According to harmonic phonons in HSE06 (as a correction to r²SCAN's), W₃VMg₃Cs₃O₁₆ in #161 (element: Mg) (remark: relaxed again to a c axis 9% longer than its try's) has a lowest optical phonon at Γ (negative if imaginary) by HSE06 of 21 cm⁻¹, a highest phonon at Γ without the LO shift by HSE06 of 1025 cm⁻¹, a lowest phonon among the waves that double the cell (negative if imaginary) by HSE06 of 24 cm⁻¹, a most imaginary phonon (negative, or 0 if there is none) by HSE06 of 0 cm⁻¹, a top of the phonon spectrum by HSE06 of 1026 cm⁻¹ and a mean phonon frequency by HSE06 of 357 cm⁻¹.
According to harmonic phonons in HSE06 (as a correction to r²SCAN's), the lithium protactinium oxide LiPaO₃ in #63 (element: O) has a lowest optical phonon at Γ (negative if imaginary) by HSE06 of 69 cm⁻¹, a highest phonon at Γ without the LO shift by HSE06 of 657 cm⁻¹, a lowest phonon among the waves that double the cell (negative if imaginary) by HSE06 of 33 cm⁻¹, a most imaginary phonon (negative, or 0 if there is none) by HSE06 of 0 cm⁻¹, a top of the phonon spectrum by HSE06 of 718 cm⁻¹ and a mean phonon frequency by HSE06 of 354 cm⁻¹.
At the harmonic phonons in HSE06 (as a correction to r²SCAN's) level, the neptunium niobium oxide NpNbO₆ in #148 (element: O) shows a lowest optical phonon at Γ (negative if imaginary) by HSE06 of 51 cm⁻¹, a highest phonon at Γ without the LO shift by HSE06 of 951 cm⁻¹, a lowest phonon among the waves that double the cell (negative if imaginary) by HSE06 of -403 cm⁻¹, a most imaginary phonon (negative, or 0 if there is none) by HSE06 of -403 cm⁻¹ and a top of the phonon spectrum by HSE06 of 951 cm⁻¹.
At the harmonic phonons in HSE06 (as a correction to r²SCAN's) level, the calcium niobium oxide Ca₄Nb₂O₉ in #158 (element: O) shows a lowest optical phonon at Γ (negative if imaginary) by HSE06 of 82 cm⁻¹, a highest phonon at Γ without the LO shift by HSE06 of 827 cm⁻¹, a lowest phonon among the waves that double the cell (negative if imaginary) by HSE06 of 44 cm⁻¹, a most imaginary phonon (negative, or 0 if there is none) by HSE06 of 0 cm⁻¹, a top of the phonon spectrum by HSE06 of 827 cm⁻¹ and a mean phonon frequency by HSE06 of 339 cm⁻¹.
At the harmonic phonons in HSE06 (as a correction to r²SCAN's) level, the strontium niobium oxide Sr₅Nb₄O₁₅ in #150 (element: O) shows a lowest optical phonon at Γ (negative if imaginary) by HSE06 of 57 cm⁻¹, a highest phonon at Γ without the LO shift by HSE06 of 874 cm⁻¹, a lowest phonon among the waves that double the cell (negative if imaginary) by HSE06 of 8 cm⁻¹, a most imaginary phonon (negative, or 0 if there is none) by HSE06 of 0 cm⁻¹, a top of the phonon spectrum by HSE06 of 875 cm⁻¹ and a mean phonon frequency by HSE06 of 324 cm⁻¹.
According to harmonic phonons in HSE06 (as a correction to r²SCAN's), rhombohedral KNbO3 in R3m (element: O) has a lowest optical phonon at Γ (negative if imaginary) by HSE06 of 184 cm⁻¹, a highest phonon at Γ without the LO shift by HSE06 of 617 cm⁻¹, a lowest phonon among the waves that double the cell (negative if imaginary) by HSE06 of 122 cm⁻¹, a most imaginary phonon (negative, or 0 if there is none) by HSE06 of 0 cm⁻¹, a top of the phonon spectrum by HSE06 of 923 cm⁻¹ and a mean phonon frequency by HSE06 of 336 cm⁻¹. Measurements on it find a highest zone-centre phonon of 600 cm⁻¹ (A1(TO) frequency).
According to HSE06, harmonic, NiPtP4 in P21/c (element: Pt) has a lowest optical phonon at Γ (negative if imaginary) by HSE06 of 127 cm⁻¹, a highest phonon at Γ without the LO shift by HSE06 of 530 cm⁻¹, a lowest phonon among the waves that double the cell (negative if imaginary) by HSE06 of 92 cm⁻¹, a most imaginary phonon (negative, or 0 if there is none) by HSE06 of 0 cm⁻¹, a top of the phonon spectrum by HSE06 of 547 cm⁻¹ and a mean phonon frequency by HSE06 of 314 cm⁻¹.